DFT results

LDA gives Ce2HfO6 (P-3m1) (-1% uniaxial strain along [0001]) a cell volume per atom of 12 Å³ per atom.

Buckingham (force field) predicts that rutile TiO2 (P42/mnm) has a cell volume per atom of 10 Å³ per atom. Experimentally, it has a volume of 10.39 Å³/atom (300 K, diffraction).

rev-vdW-DF2 gives MnGeSe4 (P2/m) (spins ferromagnetic) a cell volume per atom of 22 Å³ per atom.

GGA-PBEsol predicts that rhombohedral CrTi$_2$HfN$_4$ (R3m, #160) has a cell volume per atom of 10 Å³ per atom.

r²SCAN+D3(BJ) gives trigonal WHfS$_2$Te$_2$ (P-3m1, #164) (external pressure of 3 GPa) a cell volume per atom of 21 Å³ per atom.

r²SCAN gives SrCuMnGe2 (I-4m2) (+2% uniaxial strain along [001]) a cell volume per atom of 20 Å³ per atom.

LDA predicts that PdPbS4 (P2/m) has a cell volume per atom of 19 Å³ per atom.

GGA-PBEsol predicts that monoclinic Ti$_6$NbAl$_5$ (P2/m, #10) has a cell volume per atom of 16 Å³ per atom.

HSE06+D3(BJ) predicts that C8H18N2O4 (C2/m) has a cell volume per atom of 8 Å³ per atom. Experimentally, it has a volume of 8.38 Å³/atom (298 K, diffraction).

GGA-PBEsol predicts that orthorhombic Gd$_9$ZnGa$_2$ (Cmmm, #65) has a cell volume per atom of 27 Å³ per atom.

r²SCAN gives hexagonal VCo$_3$B$_2$ (P6/mmm, #191) a cell volume per atom of 9 Å³ per atom.

r²SCAN predicts that BaCd2P2 (P-3m1) has a cell volume per atom of 26 Å³ per atom.

PET-OMat-S (machine-learned potential) gives monoclinic Cd$_3$Al$_2$P$_4$ (C2/c, #15) a cell volume per atom of 23 Å³ per atom.

MACE-MPA-0 (machine-learned potential) predicts that tetragonal LaRuMnSi$_2$ (I-4m2, #119) has a cell volume per atom of 18 Å³ per atom.

SevenNet-0 (machine-learned potential) gives tetragonal Sc$_6$AlGaO (P4/nmm, #129) a cell volume per atom of 19 Å³ per atom.

PET-MAD-S 1.6+D3(BJ) (machine-learned potential) predicts that zincblende SnC has a cell volume per atom of 16 Å³ per atom.